DFT results

| crystal | symmetry | system | functional | remark | result | expt. |
|---|---|---|---|---|---|---|
| Gd₂Re₂I | No. 194 | - | r²SCAN+rVV10 | the magnetic order is undecided | largest atomic moment 7.10 μB; magnetisation 1.29 T; size of the spin polarisation at Fermi level 29 %; lead of parallel spins over the best other order 1 meV per magnetic atom | - |
| B2TeSe2 | Cmcm | - | r²SCAN+rVV10 | - | calculated band gap 1.07 eV | - |
| CsAu₂F₇ | No. 64 | - | DFT-r2SCAN | - | calculated band gap 1.98 eV | - |
| LaCo₃Ni₂ | No. 65 | - | DFT-r2SCAN | - | formation energy -0.05 eV/atom | - |
| CsAlTi₂O₆ | No. 12 | - | r²SCAN+rVV10 | - | net magnetic moment 0.00 μB/atom | - |
| RaBa₂Sb₂ | No. 62 | - | DFT-HSE06 | - | calculated band gap 0.84 eV | - |
| Tm2O3 | C2/m | - | DFT-HSE06 | 4f levels left out | calculated least direct gap 5.95 eV | Tm2O3 (Ia-3): band gap = 5.48 eV (optical spectra) |
| LiGdPb | No. 186 | - | DFT-r2SCAN | - | largest atomic moment 7.23 μB; magnetisation 0.00 T; size of the spin polarisation at Fermi level 0.0 %; lead of parallel spins over the best other order -17 meV per magnetic atom | - |
| Mg3PN | I4/mcm | - | r²SCAN+rVV10 | - | volume 14.2 Å³/atom | - |
| KPt₂Si | No. 123 | nonmagnetic calculation | DFT-r2SCAN | - | density 8.60 g/cm³; cohesive energy 4.65 eV/atom; states at Fermi level 0.20 per eV per atom | - |
| TlLuS2 | R-3m | - | r²SCAN+rVV10 | - | net magnetic moment 0.00 μB/atom | - |
| MgF₂ | No. 12 | - | DFT-HSE06 | - | volume 12.8 Å³/atom | MgF2 (P42/mnm): volume = 10.88 Å³/atom (diffraction) |